Relaxed structures from a DFT study of Cd on Ti's site in Pb2ZrTiO6 (R3m)

They can include metastable forms and reference structures, such as a clean host or a free molecule. Learned potentials proposed many of the starting structures, and made any amorphous part.

A periodic cell (1 Cd, 36 O, 12 Pb, 5 Ti and 6 Zr atoms, charge +2), relaxed in HSE06 with forces of up to 0.13 eV/Å left:
60
Lattice="5.7339 -6.621 -4.7477 -2.867 8.2762 -4.7477 5.7339 6.621 4.7477" pbc="T T T"
O 3.987 2.872 -7.9
O 3.724 -0.084 -7.707
Cd 2.919 1.616 -6.224
O 5.384 -1.612 -5.364
O 4.933 1.057 -5.383
O 4.341 5.749 -5.313
O 2.494 3.565 -5.239
O 7.191 5.947 -5.2
O 1.396 6.143 -5.248
Pb 0.098 3.505 -4.983
Pb 5.792 3.321 -4.813
Zr 8.656 4.863 -3.894
Zr 2.915 5.03 -3.875
Zr 5.696 -0.072 -3.813
O 6.961 8.733 -2.98
O 7.191 -1.135 -2.947
O 4.068 -0.696 -2.873
O 5.979 1.751 -2.876
O 4.221 3.912 -2.85
O 1.023 4.754 -2.932
O 3.187 6.817 -2.924
O 3.039 -3.296 -2.787
O 1.061 8.464 -2.791
O 4.001 9.285 -2.822
O 0.351 1.792 -2.733
O 7.039 4.342 -2.747
Pb 5.696 -3.391 -2.501
Pb 8.507 1.634 -2.524
Pb 2.865 1.702 -2.469
Pb 5.792 6.571 -2.473
Pb 0.082 6.559 -2.265
Ti 2.842 -1.624 -1.498
Ti 5.644 3.246 -1.483
Ti -0.132 3.339 -1.523
Ti 3.039 8.206 -1.497
Ti 8.615 -1.651 -1.416
O 2.52 0.089 -0.661
O 1.765 3.142 -0.654
O 8.35 0.015 -0.611
O 4.425 2.172 -0.587
O 1.839 6.736 -0.59
O 4.367 12.157 -0.641
O 10.219 2.361 -0.468
O 7.145 2.72 -0.5
O 7.12 6.918 -0.538
O 4.43 7.696 -0.511
O 2.539 9.749 -0.461
O 5.019 4.845 -0.45
Pb 5.765 -0.106 -0.117
Pb 8.503 4.942 -0.1
Pb 2.886 4.903 0.159
Zr 2.891 1.583 0.847
Zr 8.545 1.648 0.879
Zr 5.739 6.715 0.934
O 3.129 3.384 1.829
O 7.049 5.48 1.857
O 4.042 5.933 1.859
O 4.241 10.375 1.911
Pb 5.823 3.405 2.208
Pb 5.719 6.623 4.699

A periodic cell (1 Cd, 36 O, 12 Pb, 5 Ti and 6 Zr atoms), relaxed in HSE06 with forces of up to 0.12 eV/Å left:
60
Lattice="5.7339 -6.621 -4.7477 -2.867 8.2762 -4.7477 5.7339 6.621 4.7477" pbc="T T T"
O 4.479 1.99 -7.844
O 1.85 3.287 -7.718
Pb 2.91 5.042 -6.964
Cd 2.878 1.678 -6.242
O 6.943 5.516 -5.392
O 6.052 -1.783 -5.283
O 3.22 3.64 -5.326
O 1.325 5.634 -5.303
O 4.127 6.124 -5.34
O 4.321 0.372 -5.169
Pb 2.986 -1.628 -4.871
Pb 5.698 3.364 -4.809
Zr 5.852 0.002 -3.852
Zr 8.542 4.951 -3.905
Zr 2.839 4.998 -3.778
O 8.126 6.704 -3.067
O 7.865 -3.364 -2.89
O 4.686 -1.481 -2.885
O 7.518 -0.667 -2.867
O 1.736 -0.645 -2.891
O 1.407 3.924 -2.893
O 7.142 3.91 -2.855
O 4.437 4.188 -2.853
O 2.714 6.799 -2.853
O 1.601 9.314 -2.856
O 5.543 1.634 -2.755
O 4.447 8.952 -2.767
Pb 2.926 1.666 -2.47
Pb 8.667 1.81 -2.499
Pb -0.054 6.578 -2.419
Pb 5.736 6.639 -2.433
Ti 2.808 -1.713 -1.476
Ti 8.615 -1.518 -1.452
Ti 0.042 3.304 -1.482
Ti 5.738 3.329 -1.457
Ti 2.871 8.235 -1.445
O 3.177 0.008 -0.705
O 1.352 2.233 -0.672
O 9.915 2.697 -0.641
O 6.764 7.593 -0.557
O 7.086 2.398 -0.5
O 4.235 2.644 -0.515
O 5.835 4.927 -0.532
O 1.357 7.571 -0.548
O 3.021 9.911 -0.538
O 4.226 12.636 -0.513
O 8.826 -0.017 -0.439
O 4.063 7.278 -0.441
Pb 0.048 0.013 -0.07
Pb 5.749 0.044 -0.043
Pb 2.891 4.994 -0.046
Pb 5.699 9.834 -0.046
Zr 2.851 1.611 0.812
Zr 8.6 1.784 0.881
Zr 5.769 6.583 0.913
O 8.291 3.471 1.918
O 4.328 5.429 1.917
O 5.462 8.35 1.86
O 4.381 10.919 1.911
Pb 5.697 3.212 2.259

A periodic cell (1 Cd, 36 O, 12 Pb, 5 Ti and 6 Zr atoms, charge +2), relaxed in DD-RSH-CAM with forces of up to 0.23 eV/Å left:
60
Lattice="5.7339 -6.621 -4.7477 -2.867 8.2762 -4.7477 5.7339 6.621 4.7477" pbc="T T T"
O 4.418 2.103 -7.837
Cd 2.929 1.728 -6.121
O 7.138 5.599 -5.413
O 4.359 0.342 -5.312
O 4.295 6.045 -5.316
O 5.886 -1.819 -5.162
O 1.447 5.889 -5.213
O 3.145 3.585 -5.095
Pb 3.141 -1.679 -4.8
Pb 5.596 3.605 -4.763
Zr 5.766 0.096 -3.837
Zr 2.727 5.019 -3.819
O 7.131 7.191 -3.273
O 7.262 8.597 -3.15
O 7.306 -0.859 -2.893
O 5.553 1.866 -2.861
O 4.342 -0.997 -2.832
O 1.375 4.016 -2.767
O 7.176 4.063 -2.828
O 4.601 4.755 -2.849
O 2.733 6.842 -2.843
O 4.585 8.643 -2.829
O 1.713 9.269 -2.834
O -1.388 4.337 -2.734
Pb 8.796 1.664 -2.452
Pb -0.102 6.521 -2.47
Pb 5.92 -3.063 -2.412
Pb 3.023 1.618 -2.382
Pb 5.374 6.65 -2.165
Ti 2.898 -1.723 -1.487
Ti 8.642 -1.563 -1.494
Ti 2.704 8.228 -1.511
Ti 0.069 3.325 -1.438
Ti 5.872 3.33 -1.448
O 3.039 0.037 -0.665
O 8.683 0.074 -0.718
O 1.397 2.3 -0.589
O 4.29 2.624 -0.628
O 6.73 7.553 -0.578
O 10.027 2.511 -0.519
O 5.831 4.977 -0.544
O 4.102 7.23 -0.546
O 1.365 7.557 -0.546
O 3.116 9.872 -0.503
O 7.107 2.427 -0.444
O 4.302 12.603 -0.412
Pb 0.305 0.095 -0.289
Pb 5.767 -0.112 -0.08
Pb 5.748 9.723 -0.054
Pb 2.847 4.938 -0.017
Zr 2.876 11.395 0.711
Zr 8.595 1.658 0.825
Zr 2.946 1.627 0.868
Zr 5.815 6.544 0.944
O 2.729 3.338 1.869
O 4.278 5.561 1.863
O 5.497 8.352 1.87
O 8.628 3.255 2.044
O 7.312 5.752 1.952
Pb 5.603 3.409 2.214

A periodic cell (1 Cd, 36 O, 12 Pb, 5 Ti and 6 Zr atoms), relaxed in DD-RSH-CAM with forces of up to 0.16 eV/Å left:
60
Lattice="5.7339 -6.621 -4.7477 -2.867 8.2762 -4.7477 5.7339 6.621 4.7477" pbc="T T T"
O 4.372 2.264 -7.841
Cd 3.017 1.735 -6.112
O 7.05 5.637 -5.387
O 4.391 0.371 -5.252
O 2.567 3.634 -5.281
O 4.246 5.877 -5.283
O 5.881 -1.781 -5.208
O 1.374 5.98 -5.174
Pb 3.098 -1.638 -4.778
Pb 0.194 3.21 -4.845
Pb 5.803 3.48 -4.718
Pb 2.855 8.213 -4.717
Zr 8.604 4.95 -3.969
Zr 5.806 0.055 -3.818
Zr 2.844 4.992 -3.808
O 7.969 7.014 -3.152
O 7.338 8.343 -3.217
O 7.304 -0.918 -2.881
O 4.35 4.089 -2.851
O 7.042 4.117 -2.878
O 1.606 9.14 -2.858
O 4.314 -1.018 -2.833
O 5.68 1.752 -2.817
O 1.29 4.084 -2.833
O 2.785 6.776 -2.801
O 4.346 8.961 -2.797
Pb 8.856 1.708 -2.484
Pb 5.807 -3.152 -2.393
Pb 3.045 1.716 -2.404
Pb 0.043 6.614 -2.381
Pb 5.616 6.673 -2.377
Ti 2.937 -1.666 -1.502
Ti 8.593 -1.612 -1.504
Ti 0.07 3.345 -1.472
Ti 5.777 3.353 -1.473
Ti 2.853 8.278 -1.449
O 8.564 0.018 -0.666
O 2.932 0.053 -0.703
O 1.445 2.402 -0.642
O 4.308 2.51 -0.607
O 1.386 7.51 -0.551
O 7.15 2.492 -0.459
O 10.058 2.464 -0.522
O 5.695 4.918 -0.527
O 4.101 7.389 -0.452
O 6.812 7.559 -0.529
O 2.858 9.961 -0.458
O 4.23 12.542 -0.546
Pb 0.324 0.143 -0.302
Pb 2.885 4.982 0.012
Zr 8.515 1.658 0.764
Zr 2.957 1.679 0.88
Zr 5.775 6.6 0.884
O 7.272 5.693 1.85
O 2.766 3.382 1.862
O 4.247 5.631 1.91
O 5.541 8.368 1.898
O 8.706 3.243 2
O 4.246 10.938 2.047
Pb 5.742 3.473 2.296

A periodic cell (1 Cd, 36 O, 12 Pb, 5 Ti and 6 Zr atoms, charge -1, net moment 1 μB), relaxed in DD-RSH-CAM with forces of up to 0.16 eV/Å left:
60
Lattice="5.7339 -6.621 -4.7477 -2.867 8.2762 -4.7477 5.7339 6.621 4.7477" pbc="T T T"
Pb 2.881 1.658 -9.463
O 3.437 -0.02 -7.76
O 4.055 2.783 -7.804
Pb 2.925 4.902 -7.135
Cd 2.883 1.653 -6.2
O 5.612 -1.678 -5.327
O 4.724 0.908 -5.328
O 4.342 5.781 -5.3
O 7.208 5.892 -5.275
O 2.606 3.597 -5.237
O 1.422 6.036 -5.246
Pb 0.107 3.429 -4.765
Pb 5.785 3.219 -4.729
Pb 2.828 8.249 -4.738
Zr 8.634 4.86 -3.893
Zr 5.728 -0.062 -3.816
Zr 2.935 5.017 -3.833
O 7.003 8.776 -3.011
O 7.244 -0.978 -2.877
O 4.12 -0.767 -2.867
O 5.917 1.731 -2.895
O 0.202 1.788 -2.873
O 1.184 4.448 -2.878
O 3.044 6.801 -2.874
O 1.293 8.789 -2.859
O 4.079 9.214 -2.879
O 4.325 3.983 -2.838
O 7.051 4.208 -2.831
Pb 2.836 1.636 -2.371
Pb 8.505 1.59 -2.418
Pb 5.786 6.68 -2.393
Pb -0.011 6.553 -2.284
Ti 2.883 -1.662 -1.483
Ti 8.621 -1.658 -1.476
Ti -0.06 3.276 -1.487
Ti 5.713 3.331 -1.467
Ti 2.894 8.215 -1.482
O 1.516 2.631 -0.676
O 2.682 0.023 -0.631
O 8.443 0.009 -0.626
O 4.351 2.333 -0.602
O 7.21 2.564 -0.592
O 1.614 7.248 -0.558
O 4.348 7.524 -0.568
O 2.701 9.885 -0.569
O 4.383 12.211 -0.643
O 10.122 2.375 -0.547
O 5.568 4.829 -0.471
O 7.087 7.052 -0.526
Pb 2.876 4.981 0.013
Pb 8.489 4.987 0.009
Zr 2.879 1.675 0.865
Zr 8.541 1.661 0.868
Zr 5.72 6.651 0.92
O 2.972 3.396 1.894
O 8.728 3.38 1.894
O 7.146 5.577 1.881
O 4.147 5.817 1.899
O 4.317 10.512 1.876
Pb 5.786 3.369 2.331

A periodic cell (1 Cd, 36 O, 12 Pb, 5 Ti and 6 Zr atoms, charge -2), relaxed in DD-RSH-CAM:
60
Lattice="5.7339 -6.621 -4.7477 -2.867 8.2762 -4.7477 5.7339 6.621 4.7477" pbc="T T T"
Pb 2.864 1.633 -9.437
O 4.151 2.652 -7.792
Pb 2.964 4.884 -7.114
Cd 2.885 1.646 -6.183
O 5.751 -1.703 -5.308
O 4.651 0.831 -5.271
O 2.728 3.595 -5.276
O 4.319 5.825 -5.315
O 7.18 5.809 -5.346
O 1.393 5.936 -5.24
Pb 5.759 3.148 -4.717
Pb 0.107 3.405 -4.711
Pb 2.854 8.248 -4.717
Zr 8.602 4.877 -3.888
Zr 5.712 -0.082 -3.823
Zr 2.926 4.979 -3.819
O 8.768 6.622 -3.037
O 7.047 8.879 -3.009
O 7.273 -0.939 -2.88
O 4.146 -0.845 -2.855
O 5.887 1.703 -2.883
O 4.379 3.984 -2.866
O 1.347 4.151 -2.876
O 2.923 6.769 -2.871
O 1.449 8.976 -2.869
O 4.163 9.113 -2.907
O 7.068 4.106 -2.847
Pb 8.495 1.581 -2.408
Pb 2.806 1.661 -2.372
Pb -0.03 6.583 -2.361
Pb 5.831 6.755 -2.396
Ti 2.884 -1.673 -1.47
Ti 8.609 -1.668 -1.495
Ti -0.028 3.293 -1.481
Ti 5.718 3.337 -1.487
Ti 2.879 8.227 -1.487
O 1.49 2.543 -0.655
O 2.767 0.005 -0.613
O 8.506 0.009 -0.644
O 4.32 2.376 -0.639
O 7.185 2.512 -0.605
O 10.074 2.452 -0.573
O 4.327 7.466 -0.591
O 2.798 9.903 -0.601
O 4.341 12.282 -0.621
O 5.623 4.83 -0.491
O 7.047 7.109 -0.519
O 1.588 7.361 -0.524
Pb 2.847 4.99 0.011
Pb 8.475 5.017 0.044
Zr 8.554 1.692 0.848
Zr 2.91 1.672 0.852
Zr 5.69 6.636 0.918
O 2.885 3.407 1.864
O 8.644 3.398 1.888
O 7.17 5.639 1.882
O 4.147 5.758 1.872
O 5.815 8.381 1.873
O 4.412 10.669 1.868
Pb 5.771 3.33 2.366

A periodic cell (1 Cd, 36 O, 12 Pb, 5 Ti and 6 Zr atoms, charge -1, net moment 1 μB), relaxed in DD-RSH-CAM with forces of up to 0.16 eV/Å left:
60
Lattice="5.7339 -6.621 -4.7477 -2.867 8.2762 -4.7477 5.7339 6.621 4.7477" pbc="T T T"
O 3.222 0.026 -7.81
O 4.093 2.724 -7.808
Pb 2.991 4.913 -7.141
Cd 2.866 1.637 -6.203
O 5.699 -1.706 -5.282
O 4.696 0.906 -5.261
O 2.678 3.594 -5.297
O 4.353 5.774 -5.32
O 7.214 5.882 -5.334
O 1.415 5.994 -5.194
Pb 5.71 3.177 -4.744
Pb 0.065 3.394 -4.713
Pb -2.821 8.217 -4.742
Pb 2.867 8.214 -4.737
Zr 8.599 4.905 -3.885
Zr 5.721 -0.056 -3.816
Zr 2.899 4.957 -3.831
O 6.861 8.588 -2.99
O 7.256 -0.964 -2.88
O 5.987 1.759 -2.888
O 4.321 3.902 -2.884
O 1.322 4.179 -2.863
O 3.171 6.764 -2.886
O 1.41 8.876 -2.855
O 4.071 9.256 -2.912
O 4.16 -0.809 -2.834
O 6.963 4.377 -2.81
Pb 8.533 1.526 -2.436
Pb 2.775 1.679 -2.394
Pb -0.072 6.582 -2.387
Pb 5.787 6.651 -2.286
Ti 2.905 -1.673 -1.466
Ti 8.611 -1.679 -1.494
Ti -0.034 3.295 -1.464
Ti 5.688 3.312 -1.485
Ti 2.871 8.263 -1.488
O 8.426 0.027 -0.661
O 1.516 2.569 -0.656
O 2.694 -0.008 -0.602
O 4.343 2.334 -0.627
O 7.203 2.609 -0.584
O 7.085 6.986 -0.555
O 4.418 7.532 -0.631
O 2.763 9.895 -0.554
O 4.368 12.24 -0.633
O 10.116 2.39 -0.527
O 5.486 4.865 -0.531
O 1.657 7.321 -0.519
Pb 8.536 4.946 0.037
Pb 2.826 4.978 -0.012
Zr 8.526 1.66 0.837
Zr 2.91 1.658 0.863
Zr 5.705 6.607 0.931
O 2.938 3.399 1.871
O 8.734 3.353 1.899
O 7.158 5.57 1.871
O 4.117 5.829 1.872
O 5.857 8.35 1.878
O 4.366 10.625 1.892
Pb 5.801 3.324 2.342

A periodic cell (1 Cd, 36 O, 12 Pb, 5 Ti and 6 Zr atoms, charge +1, net moment 1 μB), relaxed in DD-RSH-CAM with forces of up to 0.11 eV/Å left:
60
Lattice="5.7339 -6.621 -4.7477 -2.867 8.2762 -4.7477 5.7339 6.621 4.7477" pbc="T T T"
O 4.39 2.142 -7.851
Cd 3.095 1.709 -6.099
O 4.426 0.301 -5.312
O 2.645 3.587 -5.258
O 7.148 5.708 -5.299
O 5.894 -1.831 -5.153
O 4.328 5.842 -5.237
O 1.424 5.963 -5.201
Pb 3.129 -1.617 -4.852
Pb 0.244 3.105 -4.882
Pb 5.742 3.521 -4.693
Pb 2.909 8.226 -4.727
Zr 5.819 0.023 -3.823
Zr 2.791 4.955 -3.812
O 7.474 7.767 -3.311
O 7.234 9.01 -2.983
O 4.276 -0.981 -2.855
O 5.624 1.758 -2.866
O 7.062 4.134 -2.893
O 4.361 8.927 -2.851
O 1.621 9.062 -2.852
O 7.279 -0.959 -2.809
O 1.284 4.064 -2.807
O 4.362 4.12 -2.847
O 2.882 6.736 -2.811
Pb 5.853 -3.145 -2.384
Pb 3.078 1.65 -2.395
Pb 8.843 1.631 -2.45
Pb 0.01 6.493 -2.445
Pb 5.427 6.583 -2.38
Ti 2.946 -1.72 -1.513
Ti 5.747 3.342 -1.488
Ti 2.808 8.199 -1.468
Ti 8.622 -1.585 -1.431
Ti 0.058 3.311 -1.44
O 2.889 0.034 -0.7
O 8.583 0.04 -0.617
O 1.41 2.349 -0.598
O 4.288 2.483 -0.603
O 9.986 2.521 -0.555
Pb 0.474 0.081 -0.462
O 7.085 2.492 -0.522
O 5.651 4.896 -0.509
O 4.17 7.336 -0.515
O 1.438 7.43 -0.533
O 6.913 7.525 -0.517
O 2.936 9.839 -0.471
O 4.27 12.559 -0.45
Pb 2.862 4.91 0.047
Zr 2.933 11.376 0.697
Zr 8.445 1.773 0.785
Zr 5.779 6.604 0.844
Zr 2.963 1.615 0.909
O 2.837 3.328 1.905
O 4.24 5.627 1.927
O 7.179 5.677 1.939
O 5.526 8.355 1.895
O 8.638 3.317 2.034
O 4.272 10.994 2.098
Pb 5.646 3.572 2.236

A periodic cell (1 Cd, 36 O, 12 Pb, 5 Ti and 6 Zr atoms, charge +2), relaxed in DD-RSH-CAM with forces of up to 0.11 eV/Å left:
60
Lattice="5.7339 -6.621 -4.7477 -2.867 8.2762 -4.7477 5.7339 6.621 4.7477" pbc="T T T"
O 4.005 2.865 -7.905
O 3.724 -0.086 -7.699
Cd 2.926 1.617 -6.204
O 5.402 -1.606 -5.371
O 4.952 1.028 -5.383
O 4.332 5.768 -5.325
O 1.393 6.135 -5.283
O 2.51 3.589 -5.235
O 7.188 5.93 -5.237
Pb 0.117 3.546 -4.96
Pb 5.827 3.308 -4.781
Zr 8.67 4.864 -3.892
Zr 2.94 5.036 -3.875
Zr 5.695 -0.082 -3.809
O 7.198 -1.12 -2.953
O 6.972 8.769 -2.976
O 4.06 -0.703 -2.893
O 5.963 1.743 -2.882
O 4.238 3.92 -2.861
O 1.035 4.79 -2.948
O 3.187 6.816 -2.926
O 7.047 4.316 -2.782
O 1.049 8.438 -2.798
O 4.013 9.26 -2.816
O 0.324 1.79 -2.717
Pb 5.713 -3.401 -2.482
Pb 8.478 1.653 -2.486
Pb 2.839 1.707 -2.44
Pb 5.805 6.582 -2.432
Pb 0.073 6.548 -2.254
Ti 2.849 -1.613 -1.516
Ti 5.614 3.235 -1.481
Ti -0.145 3.342 -1.518
Ti 3.048 8.19 -1.49
Ti 8.621 -1.647 -1.431
O 2.533 0.089 -0.67
O 1.752 3.156 -0.675
O 8.365 0.009 -0.615
O 4.396 2.178 -0.604
O 1.862 6.721 -0.602
O 4.372 12.173 -0.647
O 10.203 2.378 -0.477
O 7.127 2.695 -0.529
O 5.003 4.823 -0.463
O 7.102 6.928 -0.509
O 4.441 7.667 -0.526
O 2.569 9.729 -0.464
Pb 5.793 -0.131 -0.096
Pb 8.488 4.946 -0.072
Pb 11.442 0.02 -0.021
Pb 2.878 4.896 0.16
Zr 2.905 1.564 0.854
Zr 8.528 1.648 0.887
Zr 5.72 6.729 0.951
O 3.097 3.389 1.796
O 4.036 5.903 1.846
O 8.729 3.345 1.939
O 7.038 5.494 1.859
O 4.264 10.396 1.909
Pb 5.834 3.426 2.239

A periodic cell (1 Cd, 36 O, 12 Pb, 5 Ti and 6 Zr atoms), relaxed in DD-RSH-CAM with forces of up to 0.12 eV/Å left:
60
Lattice="5.7339 -6.621 -4.7477 -2.867 8.2762 -4.7477 5.7339 6.621 4.7477" pbc="T T T"
O 4.472 2.004 -7.852
O 1.845 3.299 -7.714
Pb 2.911 5.046 -6.958
Cd 2.882 1.688 -6.224
O 6.949 5.542 -5.399
O 4.137 6.114 -5.36
O 6.029 -1.791 -5.309
O 3.194 3.671 -5.324
O 1.338 5.66 -5.315
O 4.357 0.381 -5.159
Pb 3.019 -1.611 -4.826
Pb 5.68 3.396 -4.769
Zr 8.535 4.946 -3.908
Zr 5.871 0.011 -3.838
Zr 2.831 5.004 -3.778
O 8.166 6.693 -3.064
O 7.842 -3.385 -2.909
O 4.712 -1.484 -2.898
O 1.722 -0.675 -2.89
O 7.514 -0.696 -2.87
O 1.39 3.941 -2.908
O 7.112 3.946 -2.86
O 4.423 4.183 -2.859
O 2.737 6.808 -2.866
O 1.586 9.29 -2.874
O 5.581 1.654 -2.775
O 4.408 8.99 -2.803
Pb 8.681 1.847 -2.46
Pb 2.82 11.461 -2.459
Pb 2.918 1.648 -2.437
Pb -0.059 6.587 -2.38
Pb 5.754 6.621 -2.391
Ti 2.8 -1.731 -1.471
Ti 0.053 3.3 -1.497
Ti 5.734 3.322 -1.459
Ti 2.866 8.23 -1.46
Ti 8.611 -1.496 -1.447
O 3.135 -0.004 -0.714
O 1.365 2.245 -0.692
O 9.934 2.684 -0.65
O 1.379 7.522 -0.567
O 2.977 9.915 -0.567
O 8.807 0.002 -0.455
O 7.107 2.436 -0.518
O 4.244 2.61 -0.54
O 5.795 4.931 -0.549
O 4.079 7.305 -0.467
O 6.779 7.546 -0.538
O 4.221 12.613 -0.524
Pb 0.058 -0.004 -0.038
Pb 5.761 0.041 -0.005
Pb 2.893 5.016 -0.014
Pb 5.692 9.813 -0.013
Zr 2.844 1.607 0.804
Zr 8.603 1.802 0.882
Zr 5.77 6.565 0.925
O 5.489 8.341 1.85
O 8.317 3.481 1.92
O 4.308 5.449 1.914
O 4.366 10.857 1.883

A periodic cell (36 O, 12 Pb, 6 Ti and 6 Zr atoms), relaxed in DD-RSH-CAM with forces of up to 0.11 eV/Å left:
60
Lattice="5.7339 -6.621 -4.7477 -2.867 8.2762 -4.7477 5.7339 6.621 4.7477" pbc="T T T"
O 4.19 2.459 -7.639
Pb 2.906 4.94 -7.138
Ti 2.876 1.647 -6.242
O 5.734 -1.664 -5.34
O 4.305 0.843 -5.338
O 2.848 3.299 -5.347
O 1.419 5.796 -5.327
O 4.308 5.773 -5.339
O 7.161 5.812 -5.326
Pb 0.022 3.341 -4.723
Pb 5.765 3.277 -4.728
Pb -2.853 8.27 -4.732
Pb 2.878 8.28 -4.726
Zr 5.7 -0.028 -3.868
Zr 2.889 4.961 -3.861
Zr 8.608 4.953 -3.855
O 4.187 -0.877 -2.877
O 7.233 -0.884 -2.892
O 5.795 1.733 -2.901
O 4.377 4.042 -2.88
O 1.36 4.096 -2.898
O 7.081 4.093 -2.881
O 2.885 6.709 -2.885
O 8.622 6.714 -2.89
O 1.499 9.023 -2.884
O 7.218 9.007 -2.882
O 4.211 9.055 -2.889
Pb 8.483 1.615 -2.403
Pb 2.818 1.68 -2.385
Pb 0.017 6.601 -2.398
Pb 5.76 6.68 -2.393
Ti 2.886 -1.66 -1.486
Ti 8.609 -1.671 -1.489
Ti -0.035 3.29 -1.484
Ti 5.713 3.332 -1.488
Ti 2.863 8.27 -1.489
O 2.826 -0.016 -0.583
O 8.562 -0.011 -0.594
O 1.431 2.492 -0.589
O 4.313 2.461 -0.583
O 7.161 2.489 -0.587
O 10.058 2.469 -0.564
O 5.729 4.949 -0.584
O 1.453 7.432 -0.588
O 7.189 7.423 -0.589
O 4.302 7.459 -0.589
O 2.84 9.919 -0.581
O 4.307 12.396 -0.587
Pb 2.828 4.964 0.015
Pb 8.538 4.966 0.02
Zr 2.874 1.65 0.885
Zr 8.603 1.655 0.88
Zr 5.705 6.63 0.889
O 2.846 3.403 1.863
O 8.585 3.401 1.862
O 4.198 5.745 1.864
O 7.213 5.715 1.852
O 5.77 8.373 1.866
O 4.392 10.702 1.869
Pb 5.775 3.337 2.359
